Computed values

Compound & Space group & System & Theory & Remark & Result & experimental value \\
\hline
TaW3S8 & Pmm2 & at a pressure of 4 GPa & r²SCAN+D3(BJ) & - & V/N 17.2 A^3/atom & - \\
Hf3Al5 & Pmmm & - & MACE-MPA-0 (machine-learned potential) & - & lowest zone-center optical phonon frequency (negative if imaginary) 98.44 cm^-1 & - \\
MgInAlO4 & Imma & - & r²SCAN+D3(BJ) & - & reciprocal of the direction-averaged inverse hole effective mass 1.424 mₑ & - \\
ZrSF2 & P4/mmm & - & r2SCAN & - & density ρ 3.150 g cm⁻³; a-axis length 4.173 Å; lattice parameter c 4.883 Å & - \\
Bi2Sb2Se3Te3 & R3m & (0001) plane strained biaxially by -3% & PBE+D3(BJ) & doubtful: the gap is so narrow that the bands may be inverted & conduction-band effective mass 0.13 mₑ & - \\
rock-salt ZrC & Fm-3m & +3% uniaxial strain along [001] & PET-MAD-S 1.6 (machine-learned potential) & without LO-TO splitting & top zone-centre optical mode 413 cm^-1 & unstrained ZrC (Fm-3m): zone-centre TO phonon = 13 THz (zone-centre optical mode, TO and LO not distinguished) \\
paraelectric LiNbO3 & R-3c & at 3 GPa & HSE06@PBE & - & calculated lowest direct band-gap energy E_dir 4.647 eV & LiNbO3 (R3c) at ambient pressure: smallest direct gap = 4.12 eV (optical absorption) \\
HfZrTi2O8 & Pm & - & PET-OMAD-S (machine-learned potential) & - & V/N 18.5 A^3/atom & - \\
Hf5CN4 & R-3m & ε_[0001] = +2%, uniaxial & PBEsol & - & avg. transverse strain εT -0.551 % & - \\
Mn3Co6Ga2Si & P-3m1 & - & MACE-MPA-0 (machine-learned potential) & - & G_VRH 98.66 GPa; Hill-averaged Young's modulus 250.6 GPa; single-crystal elastic constant C11 347.7 GPa; single-crystal elastic constant C12 114.3 GPa; single-crystal elastic constant C13 81.97 GPa; single-crystal elastic constant C33 381.3 GPa & - \\
Sn2S3Se & Imm2 & +1.5% biaxial strain in the (001) plane, other dimensions held & HSE06@PBE & - & calculated band gap 1.54 eV & - \\
CdSc2SnO6 & P-6m2 & - & MACE-MPA-0 (machine-learned potential) & - & lowest zone-center optical phonon frequency (negative if imaginary) -214.9 cm^-1 & - \\
Al2PAs & R3m & ε_[0001] = +1%, uniaxial & PBEsol & - & a-axis length 3.932 Å; lattice parameter c 19.49 Å; density ρ 3.052 g cm⁻³; mean distance to the closest neighbouring atom 2.398 Å; shortest Al nearest-neighbour distance 2.381 Å; longest Al–neighbour distance in the first coordination sphere 2.468 Å & - \\
beta-quartz SiO2 & - & +2% biaxial (11-20) strain at constant perpendicular cell length & non-SCC DFTB (tight binding) & - & elastic strain energy 10.81 meV per atom; mean biaxial stress (tension positive) 6.431 GPa & - \\
LaCrGe3 & P63/mmc & (0001) plane strained biaxially by -3% & revPBE & - & N(E) within ~0.2 eV of EF 0.372 states/eV per atom; spin polarization around the Fermi energy -62.00 %; maximum local spin moment 1.342 μ_B & unstrained LaCrGe3 (hexagonal BaNiO3-type, P63/mmc): ordered moment = 1.22 μB (for Cr, neutron diffraction) \\
CoNi2Al & R-3m & - & PBE & - & E_form -0.13 eV/atom & - \\
Sn2CS & P63/mmc & - & PBEsol & - & density ρ 6.644 g cm⁻³; mean distance to the closest neighbouring atom 2.525 Å; a-axis length 3.568 Å; lattice parameter c 12.76 Å; mean distance between the tin site and the 3 closest atoms 2.434 Å & - \\
AgZn2InS4 & I-42m & - & PBEsol & - & density ρ 4.669 g cm⁻³; mean distance to the closest neighbouring atom 2.372 Å; a-axis length 5.541 Å; lattice parameter c 11.16 Å; mean distance between the sulfur site and the 4 closest atoms 2.407 Å & - \\
Nb2S3Se & P-3m1 & - & r2SCAN & doubtful: it includes the strain energy of another functional's geometry & E_form -1.15 eV/atom & - \\
body-centered cubic Ni & - & - & EAM (force field) & - & E − E_fcc 112.0 meV per atom & - \\
SnGe7O8 & Cm & - & LDA & doubtful: it includes the strain energy of another functional's geometry & E_form -1.34 eV/atom & - \\
Ga2NAs & P-4m2 & +2.25% shear strain between [100] and [001] & PBEsol & - & calculated band gap 0.00 eV & - \\
Hf5O4N & R-3m & - & PBEsol & - & V/N 11.5 A^3/atom & - \\
Pb2TiCrO6 & P4/mmm & on the lattice of Ca2TiCrO6 & PBE & - & mean distance to the closest neighbouring atom 2.063 Å; mean distance between the lead site and the 12 closest atoms 2.711 Å & - \\